Calculated properties

compound; space group; case; functional; remark; result; measured
CsHgAs₃O₆; R3, no. 146; -; mBJ; -; calculated lowest direct band-gap energy E_dir 3.043 eV; -
Na2Cd2AsP; P-4m2; -; HSEsol; -; calculated lowest direct band-gap energy E_dir 0.443 eV; -
Ga₅Sb₂AsS₃; Pmm2, no. 25; -; DFT (PBEsol); -; calculated lowest direct band-gap energy E_dir 0.183 eV; -
C₃H₄I₂O₂; P2₁/c, no. 14; -; HSE06+D3; -; calculated lowest direct band-gap energy E_dir 3.979 eV; -
PbGe₂Si₅; Pmm2, no. 25; at 2 GPa; B1WC; -; "calculated lowest direct band-gap energy E_dir 0.799 eV; optical transition energy (median) 4.260 eV"; -
ordered In₀.₇₅Ga₀.₂₅Te₀.₂₅S₀.₇₅; Pm, no. 6; -; MS-PBEl; -; calculated lowest direct band-gap energy E_dir 1.480 eV; -
BaZrHf₂O₇; C2, no. 5; on the lattice of BaZrTi2O7; SCAN+rVV10; -; calculated lowest direct band-gap energy E_dir 4.602 eV; -
Si6H18F2N2Pd; C2/m; -; HSE06 hybrid DFT; doubtful: the step to a band edge, which was taken from another method's bands, may not hold here; calculated lowest direct band-gap energy E_dir 4.209 eV; -
LiC₂Se₂; C2/m, no. 12; -; GW (G0W0 from r²SCAN); -; calculated lowest direct band-gap energy E_dir 1.848 eV; -
SrCu₆F₈; R3̄, no. 148; +2.25% biaxial strain in the (0001) plane; evGW0@r²SCAN; -; calculated lowest direct band-gap energy E_dir 2.005 eV; -
MgTe; P3̄m1, no. 164; -; PBEsol+D3(BJ)+SOC; -; calculated lowest direct band-gap energy E_dir 1.843 eV; MgTe (F-43m): band gap 3.5 eV (quoted in the Experimental column of Table 1)
Rb₂K₂AuBr₂Cl; P2/m, no. 10; -; BEEF-vdW; -; calculated lowest direct band-gap energy E_dir 3.319 eV; -
KHgO; C2/m, no. 12; -; HSE06@PBE; -; calculated lowest direct band-gap energy E_dir 1.973 eV; -
PbSrSc4O8; P-31m; -; HSE06 hybrid DFT; -; calculated lowest direct band-gap energy E_dir 4.487 eV; -
ordered MgSe₀.₅S₀.₅; P4̄m2, no. 115; -3% uniaxial strain along [100], other dimensions held; DFT (PBEsol); -; calculated lowest direct band-gap energy E_dir 2.668 eV; -
C₂₃H₁₁F₅Te₂S₂; P1̄, no. 2; -; HSE06+D3(BJ); -; "calculated lowest direct band-gap energy E_dir 2.290 eV; G_VRH 3.77 GPa; VRH Young's modulus 10.02 GPa; polycrystalline Poisson's ratio ν (Hill average) 0.328"; -